InCu2Bi [Pmmn] by DFT (PBEsol) → volume 19.4 Å³ per atom
trigonal Al2InN6Sc3 [P-3m1] by DFT (PBEsol) → lowest optical phonon at the zone centre (negative if imaginary) 91.71 cm⁻¹, mean electronic relative permittivity 8.336, mean lattice thermal conductivity at 300 K 10.67 W/(m K), lattice thermal conductivity across the c axis at 300 K 12.10 W/(m K), lattice thermal conductivity along the c axis at 300 K 7.797 W/(m K), mean lattice thermal conductivity at 300 K with a single isotope of each element 10.68 W/(m K)
stibnite Sb2S3 [Pnma], +4.5% biaxial strain in the (001) plane, other dimensions held by r²SCAN+D4 → energy relative to the unstrained cell 21.59 meV/atom, mean in-plane stress, positive in tension 2.765 GPa
trigonal NbSSe3W [P3m1], P = 2 GPa by GFN1-xTB (tight binding) → lowest optical phonon at the zone centre (negative if imaginary) 20.43 cm⁻¹
monoclinic As5B3GaIn [Cm] by DFT-LDA (remark: doubtful: the gap is so narrow that the bands may be crossed or inverted) → theoretical band gap 0.10 eV
monoclinic ordered Ga0.5Al0.5BN2 [Cm], (100) biaxial strain, ε = -2.4% by r2SCAN meta-GGA → lattice constant a 10.51 Å, lattice constant b 2.774 Å, lattice constant c 4.887 Å, density 4.521 g/cm³, mean distance to the nearest neighbour 1.646 Å, shortest distance from N to its first shell of neighbours 1.516 Å
Co3IrSb4TeSe3 [R3] by HSE06 hybrid DFT → density 8.949 g/cm³, mean distance to the nearest neighbour 2.492 Å, lattice constant a 8.643 Å, lattice constant c 10.50 Å, mean distance from Ir to its 6 nearest neighbours 2.582 Å, mean distance from Co to its 6 nearest neighbours 2.508 Å
tetragonal AgSi3Sr [I4mm] by r²SCAN+D3(BJ) → volume 19.3 Å³ per atom
MgTiGa2 [P4/mmm], +1.6% uniaxial strain along [001] by PET-OMAD-S (machine-learned potential) → lowest optical phonon at the zone centre (negative if imaginary) 143.9 cm⁻¹
tetragonal Ru2TaV [P4/mmm] by HSE12s → density of states within about 0.2 eV of the Fermi level 0.327 states/eV per atom, mean Fermi velocity 4.012 10⁵ m/s, elastic constant C11 316.1 GPa, elastic constant C12 257.5 GPa, elastic constant C13 218.4 GPa, elastic constant C33 463.5 GPa
trigonal Ni2Sn3 [P-3m1] by DFT (PBEsol) → bulk modulus 94 GPa
tetragonal CoFe2Ge [P4/mmm] by r2SCAN meta-GGA → magnetic moment 1.82 μB per atom; vs lab value: CoFe2Ge (F-43m): saturation moment per atom = 1.25 μB (polycrystal, 5 K, SQUID magnetometry at 5 T)
rhombohedral AlCd2Zn3 [R-3m] by r²SCAN+D3(BJ) → volume 17.1 Å³ per atom
orthorhombic CuHfIr [Cmcm], (010) biaxial strain, ε = +0.8% by AM05 → volume 15.8 Å³ per atom
Ni2Co3Pd [P-6m2], -0.5% biaxial strain in the (11-20) plane by r2SCAN meta-GGA (remark: without LO-TO splitting) → highest zone-center phonon 297 cm⁻¹
cubic FeLuO6Sr2 [Fm-3m] by DFT (PBEsol) (remark: not the ground state) → bulk modulus 159 GPa
cubic ordered Mg2Si0.5Ge0.5O4 [F-43m] by r²SCAN+D3(BJ)-ATM (remark: without LO-TO splitting) → highest zone-center phonon 810 cm⁻¹
monoclinic ordered LaSn0.25Ge0.75 [Cm], (010) biaxial strain, ε = -2% by r2SCAN meta-GGA → density of states within about 0.2 eV of the Fermi level 0.841 states/eV per atom, energy relative to the unstrained cell 10.59 meV/atom, mean in-plane stress, positive in tension -2.882 GPa
rhombohedral AlCdSbTe [R3m] by PET-OMAD-S (machine-learned potential) → shear modulus (Hill average) 21.37 GPa, Young's modulus (Hill average) 55.20 GPa, elastic constant C11 74.78 GPa, elastic constant C12 27.03 GPa, elastic constant C13 27.11 GPa, elastic constant C33 85.34 GPa
Co2Sn3Si [Pn-3m] by r2SCAN meta-GGA → formation energy 0.07 eV per atom
gamma-O3W by DFT (PBEsol) → volume 13.7 Å³ per atom; vs lab value: volume = 13.22 Å³/atom (diffraction)
orthorhombic Mg4NiSc4Zn [Cmmm] by HSE06 hybrid DFT → volume 20.9 Å³ per atom
tetragonal As2Ba2MnO2Zn2 [I4/mmm], (001) biaxial strain, ε = -1% by r2SCAN meta-GGA → strain normal to the (001) plane 0.978 %
orthorhombic CoMnNiPt [Pmmm], under biaxial strain of +1.5% in the (001) plane, other dimensions fixed by r²SCAN+rVV10 → magnetic moment 1.74 μB per atom